Computed values

Formula & Space group & Case & Functional & Remark & Result & measured \\
\hline
Rb2HfCl6 & P-3m1 & - & G0W0+BSE & - & binding energy of the lowest direct exciton 2.013 eV; energy of the lowest bright exciton 5.780 eV; refractive index at 589 nm with excitons 1.714 & - \\
rhombohedral La$_6$BiO$_{12}$ & #148 & - & MACE-MPA-0 (machine-learned potential) & without LO-TO splitting & highest zone-center phonon frequency 566 cm⁻¹ & - \\
tetragonal NbCoGa$_2$ & #123 & uniaxial [100] strain of -1% & SCAN+rVV10 & - & computed band gap 0.00 eV & - \\
Zr₈CuRuRh₂ & I4/mmm & - & PBEsol+DMFT & - & largest lasting moment of a d shell in the paramagnet 0.090 μB; largest instantaneous moment of a d shell 1.477 μB; mass enhancement of the quasiparticles 1.042 & - \\
hexagonal Ni$_2$GaGe & #194 & - & MACE-MPA-0 (machine-learned potential) & - & bulk modulus 129 GPa & - \\
tetragonal TaRu$_2$Al$_3$ & #99 & - & GGA-PBEsol & - & formation energy -0.54 eV per atom & - \\
rhombohedral ordered Mg$_{0.2}$Hg$_{0.4}$Zn$_{0.4}$Te & #160 & - & GGA-PBEsol & doubtful: the gap is so narrow that the bands may be inverted & mean electron effective mass 0.03 electron masses & - \\
Cd4SnSe5 & I4/mmm & - & r2SCAN+SOC & - & density of states within about 0.2 eV of the Fermi level 0.137 states/eV per atom & - \\
tetragonal Rh$_2$AlB$_2$ & #139 & - & MACE-MPA-0 (machine-learned potential) & - & volume 11.0 Å³ per atom & - \\
Ba2SrSc & P4mm & - & OFR2 & - & density of states within about 0.2 eV of the Fermi level 1.508 states/eV per atom; mean Fermi velocity 1.898 10⁵ m/s & - \\
cubic Pd$_2$AgZn & #225 & external pressure of 8 GPa & HSE & - & density of states within about 0.2 eV of the Fermi level 0.123 states/eV per atom & - \\
brownmillerite dicalcium aluminate & - & - & GGA-PBEsol & - & formation energy -3.11 eV per atom & Ca2Al2O5 (phase not stated): formation enthalpy = -707 kcal/mol (298 K) \\
tetragonal YAgZnAl$_2$ & #107 & - & GGA-PBEsol & - & lowest optical phonon at the zone centre (negative if imaginary) 100.5 cm⁻¹ & - \\
2H-molybdenum ditelluride & #194 & +3.6% shear, axes [11$\bar{2}$0] and [0001] & rVV10 & without LO-TO splitting & highest zone-center phonon frequency 273 cm⁻¹ & unstrained MoTe2 (P63/mmc): highest zone-centre phonon = 290 cm⁻¹ (micro-Raman) \\
open-framework silicon (Si24) & #63 & (010)-plane biaxial strain: +0.5% & GGA-PBEsol & without LO-TO splitting & highest zone-center phonon frequency 524 cm⁻¹ & unstrained Si (diamond, Fd-3m): highest zone-centre phonon = 520.2 cm⁻¹ (single crystal, 298 K, Raman scattering) \\
orthorhombic Pd$_2$Si (palladium silicide) & #71 & - & optB88-vdW & - & density of states within about 0.2 eV of the Fermi level 0.356 states/eV per atom; mean Fermi velocity 8.078 10⁵ m/s; Drude plasma energy (mean over directions) 6.934 eV; Drude plasma energy (in the basal plane) 7.394 eV; Drude plasma energy (along c) 5.908 eV; resistivity times mean free path, ρλ (mean over directions) 9.089 10⁻¹⁶ Ω m² & Pd2Si (P-62m): plasma energy = 2.8 eV (Drude fit to optical constants) \\
Ti4Si3Ge & Cmmm & - & r2SCAN+SOC & - & computed band gap 0.00 eV & - \\
monoclinic K$_2$YBiSe$_2$S$_2$ & #10 & - & r²SCAN & - & mean distance from S to its 6 nearest neighbours 3.070 Å; mean distance from Se to its 6 nearest neighbours 3.060 Å & - \\
tetragonal BaLaS$_2$F & #129 & (100)-plane biaxial strain: +0.5% & r2SCAN+D4 & - & energy relative to the unstrained cell 0.403 meV/atom; mean in-plane stress, positive in tension 0.495 GPa & - \\
MgCu2O3 & Pmmn & - & HSE03 & doubtful: a missing or small moment may come from starting with too little spin, or none & computed band gap 0.00 eV & band gap = 1.0 eV \\
orthorhombic ordered Ag$_2$ZnIn$_{0.5}$Ga$_{0.5}$ & #65 & - & GGA-PBEsol & - & density of states within about 0.2 eV of the Fermi level 0.281 states/eV per atom & - \\
rhombohedral LuZrN$_2$ & #166 & - & GGA-PBEsol & - & resistivity at 300 K 12.0 μΩ cm & - \\
A15 V3Ir & Pm-3n & -3% uniaxial strain along [001] & GGA-PBEsol & - & density of states within about 0.2 eV of the Fermi level 0.679 states/eV per atom; energy relative to the unstrained cell 16.50 meV/atom; uniaxial stress, positive in tension -13.28 GPa & - \\
GeCO2Cl & C2/m & - & HSE & - & computed smallest direct gap 3.825 eV & - \\
AlAs (aluminum arsenide) & - & +3% [110] uniaxial strain, lateral dimensions fixed & GGA-PBEsol & - & static dielectric constant 11.9 & unstrained AlAs (zincblende, F-43m): static permittivity = 10.06 \\
Cu2Zn4AlSi & P-6m2 & on the lattice of Pt2Zn4AlSi & GGA-PBEsol & - & computed band gap 0.00 eV & - \\
rhombohedral RbVCl$_6$ & #148 & - & r²SCAN & doubtful & mean electronic relative permittivity 4.706; long-wavelength refractive index (mean over directions) 2.169 & - \\
Y2ScZn & P4mm & - & HSE & - & density of states within about 0.2 eV of the Fermi level 0.787 states/eV per atom; mean Fermi velocity 2.522 10⁵ m/s & - \\
cubic CaLaPdAg & #216 & - & r2SCAN-L & - & volume 25.0 Å³ per atom & - \\
In5SnBi2SbTe & P1 & - & MACE-MPA-0+D3(BJ) (machine-learned potential) & - & bulk modulus 39 GPa & - \\
tetragonal SrMg$_2$Sn$_2$ & #139 & uniaxial [110] strain of +2.4% & vdW-DF-cx & - & volume 28.4 Å³ per atom & - \\
rhombohedral Zn$_2$BiSbO$_6$ & #148 & - & HISS & - & computed band gap 4.34 eV & - \\